Simulation summary

* AlCu [P-6m2], +2.4% biaxial strain in the (0001) plane: PBEsol+D3(BJ)-ATM (remark: without LO-TO splitting) highest optical phonon frequency at Γ 328 1/cm
* CuH [P63mc]: PBEsol (remark: without LO-TO splitting) highest optical phonon frequency at Γ 1194 1/cm
* Co2PBr [P-6m2]: PBEsol (remark: without LO-TO splitting) highest optical phonon frequency at Γ 425 1/cm
* Y4Sb2Se3 [P-43m]: PET-OMat-S+D3(BJ) (machine-learned potential) (remark: without LO-TO splitting) highest optical phonon frequency at Γ 218 1/cm
* Mn5Co4Pt [P4/mmm]: PET-OMat-S (machine-learned potential) (remark: without LO-TO splitting) highest optical phonon frequency at Γ 302 1/cm
* tetragonal rutile SnO2: PET-OMat-S (machine-learned potential) (remark: without LO-TO splitting) highest optical phonon frequency at Γ 704 1/cm; vs measured: highest zone-centre phonon = 782 cm⁻¹ (rutile, single crystal, B2g, Raman active)
* ordered Ta0.5Nb0.5C [Cm]: PET-MAD-S 1.6 (machine-learned potential) (remark: without LO-TO splitting) highest optical phonon frequency at Γ 620 1/cm
* In2AlP2Sb [I-4m2]: PET-MAD-S 1.6 (machine-learned potential) (remark: without LO-TO splitting) highest optical phonon frequency at Γ 383 1/cm
* half-Heusler NbCoSb, under biaxial strain of +2.4% in the (001) plane, other dimensions fixed: PET-OMAD-S (machine-learned potential) (remark: without LO-TO splitting) highest optical phonon frequency at Γ 202 1/cm
* Ge2ZrTiO6 [I4mm]: MACE-MPA-0 (machine-learned potential) (remark: without LO-TO splitting) highest optical phonon frequency at Γ 845 1/cm
* PbSi3C4 [P3m1], uniaxially strained by +1.5% along [11-20]: PBE (remark: without LO-TO splitting) highest optical phonon frequency at Γ 873 1/cm
* FePdAgIn [F-43m]: MACE-MPA-0 (machine-learned potential) (remark: without LO-TO splitting) highest optical phonon frequency at Γ 161 1/cm
* InAlO3 [R-3c]: PBEsol (remark: without LO-TO splitting) highest optical phonon frequency at Γ 703 1/cm
* Zn4SeTe3 [I-42m]: PET-MAD-S 1.6 (machine-learned potential) (remark: without LO-TO splitting) highest optical phonon frequency at Γ 201 1/cm
* SrPbHf2O6 [P4/mmm]: SevenNet-l3i5 (machine-learned potential) (remark: without LO-TO splitting) highest optical phonon frequency at Γ 734 1/cm
* HfSSe, two-dimensional structure: PET-OMat-S (machine-learned potential) (remark: without LO-TO splitting) highest optical phonon frequency at Γ 299 1/cm
* ZrPI, two-dimensional structure, biaxial in-plane strain ε = +2%: PBEsol (remark: without LO-TO splitting) highest optical phonon frequency at Γ 305 1/cm
* LaMn2Co3 [P6/mmm]: MACE-MPA-0 (machine-learned potential) (remark: without LO-TO splitting) highest optical phonon frequency at Γ 278 1/cm
* wurtzite GaN [P63mc], uniaxially strained by +1% along [1-100]: PBE (remark: without LO-TO splitting) highest optical phonon frequency at Γ 651 1/cm; vs measured: unstrained GaN (P63mc): highest zone-centre phonon = 692 cm⁻¹ (300 K, inelastic x-ray scattering)
* ordered In0.5Al0.5Sb [P-4m2], uniaxially strained by +1.6% along [001]: r2SCAN (remark: without LO-TO splitting) highest optical phonon frequency at Γ 312 1/cm
* Ba2AlTaO6 [P4/mmm], +2% (001) biaxial strain: PBEsol (remark: without LO-TO splitting) highest optical phonon frequency at Γ 728 1/cm
* Nb2C [P-3m1], -0.5% (0001) biaxial strain: r2SCAN (remark: without LO-TO splitting) highest optical phonon frequency at Γ 621 1/cm
* CaC2-type LaC2, +1.6% [001] uniaxial strain, lateral dimensions fixed: MACE-MPA-0 (machine-learned potential) (remark: without LO-TO splitting) highest optical phonon frequency at Γ 1647 1/cm
* ordered Sn0.5Ge0.5S0.5Se1.5 [Pm]: PET-MAD-S 1.6+D3(BJ) (machine-learned potential) (remark: without LO-TO splitting) highest optical phonon frequency at Γ 326 1/cm